compound	symmetry	case	theory	remark	result	expt.
Cl<sub>6</sub>InScTl<sub>2</sub>	No. 146	-	MACE-MPA-0 (machine-learned potential)	-	cell volume per atom 34.0 Å³ per atom	-
La4O4TeS	Cmmm	+1.6% biaxial strain in the (100) plane, other dimensions held	PBEsol	-	theoretical lowest direct bandgap 2.335 eV	-
Ta2Co	I4/mcm	-3% biaxial strain in the (001) plane	PBEsol	without LO-TO splitting	highest Γ-point phonon frequency 322 1/cm	-
Bi<sub>2</sub>PbS<sub>4</sub>	No. 166	-	rVV10	-	bulk elastic modulus 41 GPa	Bi2PbS4 (galenobismutite, Pnma): bulk modulus = 43.9 GPa (single crystal, single-crystal X-ray diffraction)
HfInIr<sub>2</sub>	No. 123	-	HSE06	-	density of states N(E) averaged over approximately E<sub>F</sub> ± 0.2 eV 0.234 states/eV per atom; ⟨v<sub>F</sub>⟩ 8.024 10⁵ m/s	-
ordered MgSiP<sub>0.5</sub>Sb<sub>1.5</sub>	No. 5	-	r2SCAN	without LO-TO splitting	highest Γ-point phonon frequency 430 1/cm	-
AlPS<sub>4</sub>	No. 82	-	PET-OMat-S (machine-learned potential)	-	softest optical mode frequency at q = 0 (negative if unstable) 90.11 1/cm; mean phonon thermal conductivity κ<sub>ph</sub> at a temperature of 300 K 7.029 W m⁻¹ K⁻¹; lattice thermal conductivity κ<sub>⊥</sub> (normal to c) at 300 K 6.937 W m⁻¹ K⁻¹; lattice thermal conductivity κ<sub>L</sub> along c at 300 K 7.211 W m⁻¹ K⁻¹; directionally averaged lattice thermal conductivity at 300 K without isotope scattering 7.079 W m⁻¹ K⁻¹	-
SrAu2Al	R-3m	-	HSE06	-	density of states N(E) averaged over approximately E<sub>F</sub> ± 0.2 eV 0.372 states/eV per atom; ⟨v<sub>F</sub>⟩ 8.899 10⁵ m/s	-
AlBr<sub>5</sub>Cs<sub>2</sub>	No. 123	-	PBEsol	without LO-TO splitting	highest Γ-point phonon frequency 312 1/cm	-
ordered In<sub>0.25</sub>Al<sub>0.75</sub>Sb<sub>0.5</sub>P<sub>0.5</sub>	No. 156	+1% uniaxial strain along [1-100]	PBEsol	-	cell volume per atom 26.0 Å³ per atom	-
CsGeI<sub>6</sub>Sb	No. 149	-	PBEsol	-	cell volume per atom 48.4 Å³ per atom	-
MgRbSb	No. 129	at 1.5 GPa	TASK	-	theoretical lowest direct bandgap 2.623 eV	-
ZrPdAuSn	F-43m	on the lattice of ZrPdCuSn	HSE12s	-	theoretical electronic band gap 0.00 eV	-
r-BN	R3m	+1% biaxial strain in the (0001) plane	GFN1-xTB (tight binding)	-	cell volume per atom 9.4 Å³ per atom	unstrained BN (F-43m): volume = 5.91 Å³/atom (diffraction)
BaCa<sub>2</sub>O<sub>6</sub>Se	No. 148	-	HSE06	-	D<sub>calc</sub> 4.607 g/cm³; mean nearest-neighbour distance 1.993 angstrom; a-axis length 5.962 angstrom; lattice parameter c 13.79 angstrom; mean interatomic distance between barium and its 6 nearest neighbouring atoms 2.623 angstrom; mean interatomic distance between calcium and its 6 nearest neighbouring atoms 2.392 angstrom	-
Sb<sub>4</sub>Y<sub>2</sub>Zn	No. 115	-	HSE06	-	density of states N(E) averaged over approximately E<sub>F</sub> ± 0.2 eV 0.252 states/eV per atom	-